Simulation summary

crystal, symmetry, system, measured, functional, remark, result
KLi2SbSe2S2, Fmm2, -, -, PET-OMat-S (machine-learned potential), -, shear modulus (Hill average) 10.61 GPa; Young's modulus (Hill average) 27.25 GPa; highest zone-centre vibration of the computed cell 357.1 cm⁻¹; energy of mixing from KLi2SbSe4 and KLi2SbS4 in the I-42m structure 5.395 meV/atom; Poisson's ratio (Hill average) 0.284; longitudinal speed of sound in a polycrystal 3.374 km/s
yttrium vanadate, I41/amd, "-4.5% biaxial strain in the (001) plane, other dimensions held", unstrained YVO4 (I41/amd): band gap 3.7 eV (host lattice of activated phosphor), hybrid DFT (HSE06), -, calculated smallest direct gap 4.569 eV
In2Ga2AlSb5, R3m, -, -, DFT (r2SCAN), -, volume 31.5 Å³ per atom
Ti2Pt2PbSi, R3m, -, -, DFT (r2SCAN), -, volume 18.8 Å³ per atom
KTlHfF6, P312, -, -, DFT-PBEsol, without LO-TO splitting, top optical phonon 563 cm⁻¹
LuScTi4Co6, I4/mmm, -, -, DFT (r2SCAN), -, lowest optical phonon at the zone centre (negative if imaginary) 95.43 cm⁻¹
Y2AgAuTe, P-6m2, at 1.5 GPa, -, DFT (r2SCAN), without LO-TO splitting, top optical phonon 201 cm⁻¹
Co2FeAl, Fm-3m, -, "saturation moment per atom 1.323 μB (L2_1 Heusler, partly disordered, SQUID magnetometry)", r2SCAN+rVV10, -, net moment 1.25 μB per atom
CaPr2S3, P-3m1, -, -, TASK, -, density of states within about 0.2 eV of the Fermi level 1.392 states/eV per atom; spin polarisation near the Fermi level 87.54 %; largest spin moment on one atom 2.201 μB
RbAu3Si, R3m, +1% biaxial strain in the (11-20) plane, -, HISS, -, volume 23.7 Å³ per atom
CsAuMnTe2, Cmme, on the lattice of CsAuHgTe2, -, LMBJ, -, largest spin moment on one atom 4.235 μB
HfZrTa2V4Ge4, I4mm, -, -, WC, -, density of states within about 0.4 eV of the Fermi level 0.505 states/eV per atom